Simulation summary

Q: What does BLYP give for Al5Ga [C2/m, monoclinic]?
A: The near-Fermi-level density of states (DOS, window half-width ≈ 0.2 eV) is 0.406 states/eV per atom.

Q: What does PBE0@PBE give for ordered In0.6Ga0.4N [Cm, monoclinic]?
A: The theoretical electronic band gap is 1.71 eV.

Q: What does rVV10 give for Ar_i (q = 0) in löllingite (iron diarsenide) (24-atom cell, Fe-rich) (remark: doubtful: it includes the strain energy of another functional's geometry)?
A: The E_form is 10.02 eV.

Task: estimate the GGA-PBE result for ordered PbSe0.25S0.75 [Pm-3m, cubic].
Answer: compression modulus 51 GPa

Task: estimate the LDA result for a free-standing 2D crystal of Al2ZnP2I2 [Fmm2, orthorhombic] (2 layers).
Answer: theoretical electronic band gap 0.94 eV

In experiments on CoCl2 (rhombohedral, R-3m), the ordered moment is 3.1 μB (for Co, neutron diffraction).
Q: What does GGA-PBE give for cobalt(II) chloride [I-42d, tetragonal]?
A: The max. atomic spin moment m_s is 2.315 μB.

Q: What does GGA-PBEsol give for Mo_Ti in C54-titanium disilicide (1 in 12)?
A: The near-Fermi-level density of states (DOS, window half-width ≈ 0.4 eV) is 0.323 states/eV per atom.

Task: estimate the LDA result for a (010)-oriented surface of GeSc2SeTe3 [Imm2, orthorhombic] (5.8 Å film).
Answer: electron affinity χ 4.41 eV

Q: What does GGA-PBE give for Va_Ag (q = 0) in Ta2AgSb3 [P-4m2, tetragonal] (24-atom cell, from the pure elements) (remark: doubtful: it includes the strain energy of another functional's geometry)?
A: The E_form is -0.15 eV.

Q: What does GGA-PBE give for a free-standing 2D crystal of SnPbSe3 (remark: doubtful)?
A: The work function φ is 5.72 eV.

Q: What does GGA-PBEsol give for NiFeB [Fmmm, orthorhombic]?
A: The mean atomic volume is 8.6 Å^3/atom.

In the lab, bulk Ta2O5 (phase not stated) shows a band gap of 3.9 eV.
Q: What does GGA-PBE give for a (010)-oriented surface of tantala [Pmmn, orthorhombic] (6.5 Å film)?
A: The theoretical electronic band gap is 1.78 eV.

Task: estimate the GFN1-xTB (tight binding) result for rocksalt lead(II) telluride [Fm-3m, cubic].
Answer: highest Gamma-point phonon wavenumber of the calculated cell 100.5 cm-1

Task: estimate the LDA result for a (010)-oriented surface of ordered Ta0.5Nb0.5B [Amm2, orthorhombic] (9.8 Å film).
Answer: work function φ 4.05 eV

In the lab, Au (Fm-3m) shows a volume of 16.88 Å³/atom (293 K, diffraction).
Q: What does WC give for fcc gold?
A: The mean atomic volume is 17.1 Å^3/atom.

As measured, undoped SrSi2 (P4332) has a band gap of 0.04 eV (polycrystal, electrical transport).
Q: What does HSE06 give for a neutral Si vacancy (site 2 of 3) in SrSi2 [Pnma] (24-atom cell)?
A: The theoretical largest E_g near the Fermi energy is 0.390 eV and the theoretical occupied-unoccupied gap is 0.343 eV.

Task: estimate the GGA-PBE result for Va_S (q = 0) in a sheet of MoSSe (36-atom cell).
Answer: vertical height h between the lowest and highest atoms 3.295 angstrom, average outward movement of the atoms coordinating the defect site -0.002 angstrom and largest host-atom relaxation distance 0.076 angstrom

Q: What does rev-vdW-DF2 give for Mo_W (q = 0) in MoW2NbSe8 [P-6m2, hexagonal] (36-atom cell)?
A: The near-Fermi-level density of states (DOS, window half-width ≈ 0.4 eV) is 0.254 states/eV per atom.

Task: estimate the GGA-PBE result for Hf_Ti (q = 0) (site 2 of 2) in ordered Hf0.25Ti0.75O2 [P-4m2, tetragonal] (48-atom cell, from the pure elements) (remark: doubtful).
Answer: E_form -1.30 eV

Task: estimate the PET-OMAD-S (machine-learned potential) result for AuK5AsP [P63mc, hexagonal].
Answer: mean atomic volume 32.6 Å^3/atom

Task: estimate the PBE+D3 result for a (100)-oriented surface of BiSrBa [Imm2, orthorhombic] (10.3 Å film) (remark: doubtful: it includes the strain energy of another functional's geometry).
Answer: surface energy per unit area 0.48 J/m²

Task: estimate the PBE+D3(BJ) result for a sheet of WAsBr [Pm] (2 layers) (remark: doubtful).
Answer: work function φ 5.08 eV

Task: estimate the GGA-PBE result for a (100)-oriented surface of Nb2SrPbO6 [I-42m, tetragonal] (8.6 Å film).
Answer: near-Fermi-level density of states (DOS, window half-width ≈ 0.2 eV) 0.302 states/eV per atom

Q: What does GGA-PBE give for CdFeO2 [I4122] (remark: doubtful: the cell and its end members may not have kept one structure)?
A: The energy of mixing ΔE_mix (reference states: FeO and CdO, both in space group P42/mmc) is -45.29 meV per atom.